First-principles data

Cd(HF)(AsF$_{6}$)$_{2}$ (P2$_{1}$/c) | HSE06 | calculated band gap 6.99 eV
ZrSnS$_{3}$ (Pnma) | r2SCAN+rVV10 | calculated band gap 1.13 eV [experiment: band gap 1.21 eV (powder, optical measurement)]
B2 ScPt | r²SCAN | magnetic moment 0.00 μB/atom
Sr$_{2}$Al$_{2}$O$_{5}$ (Ima2) | r²SCAN | magnetic moment 0.00 μB/atom
KCl$_{3}$ (potassium trichloride) (Pnnm) | r²SCAN | electronic permittivity by r2SCAN 3.01
Tl$_{2}$Cu$_{2}$ThSe$_{4}$(001) slab (C2/m) | r2SCAN+rVV10 | semilocal ionisation energy 3.88 eV | semilocal electron affinity 2.68 eV
ThReSi(001) slab (P4/nmm) | PBE | surface energy 0.68 J/m2
TlScSe$_{2}$(0001) slab (R$\bar{3}$m), another cut | r2SCAN+rVV10 (remark: may be polar) | surface energy 0.82 J/m2
Na$_{3}$Dy$_{5}$Cl$_{18}$ (Pm) | r²SCAN | density 4.20 g/cm³ | energy above competing phases 52 meV/atom
CuScO2, doped with 10^20.7 cm⁻³ Mg, grown at 1100 °C with anion share 0.5 and copper share 1 and 10^0 bar of hydrogen | VASP (PBEsol with hybrid band edges) (remark: hydrogen from H2 or its compound with the anion, whichever gives it the lower chemical potential; in holes, at the solubility limit) | log10 of the doping limit per cm³ 19.32
TlI (Cmcm) | r2SCAN+rVV10 | formation energy -0.72 eV/atom [experiment: formation enthalpy -123.8 kJ/mol (298 K)]
LiTiO(PO4) (Pnnm) | r²SCAN | magnetic moment 0.00 μB/atom
BeTe (P63mc) | G0W0 from r2SCAN, before the exciton | calculated band gap by G0W0, before the exciton 3.41 eV
Si in Al30Ga16B2N48 at −1.5% strain | HSE (32% exact exchange) | energy over the unstrained binaries 111 meV per cation
Al$_{4}$As$_{3}$Sb (thickness 1 um, dopant conc. 1E+15 cm-3) | band-to-band tunnelling in the simulated diode, from HSE06-matched PBE bands (remark: an upper limit) | log10 of the tunnelling current at breakdown -20 A/cm²
Be-doped BAs (10^19.34 cm⁻³) grown at 900 °C with an anion share of 1 | Our DFT code (r2SCAN) (remark: an upper limit) | log10 of the compensating charge per cm³ 12
SrPd$_{3}$(211) slab (Pm$\bar{3}$m) | r²SCAN | surface energy 0.85 J/m2
LaRh (Pm$\bar{3}$m) | PBE | volume 23.2 Å³/atom
Ru$_{2}$Rh$_{5}$Sn (P4/mmm) | r²SCAN | density 12.08 g/cm³ | energy above competing phases 25 meV/atom | cohesive energy 5.51 eV/atom | states at Fermi level 0.77 per eV per atom
cotunnite-type lead dibromide | HSE06 | calculated band gap 4.06 eV [experiment: optical gap 3.97 eV (8 K, polarized reflectance)]
Ba$_{2}$BiAlO$_{6}$ (Fm$\bar{3}$m) | r²SCAN | formation energy -2.45 eV/atom
ZnTe doped to 10^19.7 cm⁻³ with arsenic, grown at 1000 °C in 10^0 bar of hydrogen with the anion chemical potential a fraction 0.9 of the way from the anion-poor to the anion-rich limit, and subsequently annealed at 700 °C | VASP (PBEsol with hybrid band edges) | log10 of the holes per cm³ 18.98 | log10 of the compensating charge per cm³ 19.31 | supersaturation 0.320 eV
CsSc$_{4}$Ru$_{2}$Te (P4/nmm) | PBE | formation energy -0.59 eV/atom
RaPt (P6$_{3}$/mmc) | r²SCAN | density 10.76 g/cm³ | energy above competing phases -43 meV/atom | cohesive energy 4.32 eV/atom | states at Fermi level 0.21 per eV per atom
ScCoNiSi$_{2}$ (P4/nmm) | r²SCAN | volume 13.5 Å³/atom
LaAl$_{3}$C$_{3}$ (R3m) | r²SCAN | density 4.48 g/cm³ | cohesive energy 5.61 eV/atom
PbBrF (lead bromide fluoride) (P4/nmm) | r2SCAN+rVV10 | density 7.74 g/cm³ | energy above competing phases -44 meV/atom | cohesive energy 3.71 eV/atom
Co$_{7}$Al$_{8}$ (P4/m) | BEEF-vdW (remark: the magnetic order is undecided) | largest atomic moment 0.30 μB | magnetisation 0.00 T | size of the spin polarisation at Fermi level 0.0 % | lead of parallel spins over the best other order -3 meV per magnetic atom
NaLaTi$_{2}$O$_{6}$ (sodium lanthanum titanate) (Cmcm) | r²SCAN | volume 12.2 Å³/atom
2H-zinc monoselenide | r2SCAN+rVV10 | volume 22.4 Å³/atom [experiment: volume 22.39 Å³/atom (diffraction)]
NdCuSi (I4$_{1}$md) | PBEsol (remark: 4f moments left out) | magnetic moment 0.00 μB/atom
LaF3 (P-3c1) | HSE06 | calculated least direct gap 9.83 eV [experiment: band gap 9.7 eV]